First-principles data

r2SCAN+rVV10 run on CsNdTe2 (space group R-3m) finished: average volume per atom = 41.3 Å^3/atom [experiment: volume = 40.78 Å³/atom (diffraction)]